Calculated properties

| Compound | Symmetry | System | Method | Remark | Result | expt. |
|---|---|---|---|---|---|---|
| CdCN2 | I-42d | - | PET-OMAD-S (machine-learned potential) | - | mean atomic volume 16.6 A^3/atom | CdCN2 (R-3m): volume 13.10 Å³/atom (diffraction) |
| Ag4CuIn | P4/mmm | - | GGA-PBEsol | - | electronic DOS in a window of about ±0.2 eV centered on the Fermi energy 0.285 states/eV per atom; Hill-averaged shear modulus G_H 21.88 GPa; E_Hill 61.45 GPa; elastic tensor component C11 125.9 GPa; elastic tensor component C12 90.18 GPa; elastic tensor component C13 103.3 GPa | - |
| Au3In4Sn2(100) surface | I-4m2 | 9.3 Å film | HSE06 | - | electronic DOS in a window of about ±0.2 eV centered on the Fermi energy 0.340 states/eV per atom | - |
| orthorhombic YFeO3 | Pnma | (100) surface, 11.1 Å film | vdW-DF | - | E_vac − E_F 4.19 eV | - |
| CrPd14Ag | P4/mmm | neutral Pd vacancy (site 4 of 5), 32-atom cell | HSE06 | - | electronic DOS in a window of about ±0.4 eV centered on the Fermi energy 0.607 states/eV per atom; spin polarization near E_F -57.88 %; net spin magnetic moment per cell 0.362 μB; largest atomic spin magnetic moment 3.551 μB | - |
| Nb5Cr4Al | P4/mmm | - | SevenNet-0 (machine-learned potential) | without LO-TO splitting | highest phonon wavenumber at q = 0 (without LO–TO splitting) 299 1/cm | - |
| HgZn2SSe2 | Imm2 | - | PET-OMat-S (machine-learned potential) | - | formation energy per atom -0.53 eV atom⁻¹ | - |
| VSn2S2Se4 | Cm | - | rVV10 | - | net magnetization 0.09 μB/atom | - |
| Ga4NP3 | R3m | Si substituting for P (site 2 of 3), 1 in 12 | vdW-DF-C09 | doubtful: the moment doesn't fit the electron count, so bands are partly filled on this k-mesh | net spin magnetic moment per cell 0.659 μB; largest atomic spin magnetic moment 0.182 μB | - |
| Y5Ru2Ga | Fmmm | Zn substituting for Ga, 1 in 4 | HSE12s | - | electronic DOS in a window of about ±0.4 eV centered on the Fermi energy 0.610 states/eV per atom | - |
| LiScSi2O6 clinopyroxene | C2/c | - | GGA-PBEsol | - | formation energy per atom -3.00 eV atom⁻¹ | - |
| TiO2 | P6_3/mmc | - | BEEF-vdW | - | calculated E_gap 3.38 eV | TiO2 (phase not stated): band gap 3.0 eV (bulk) |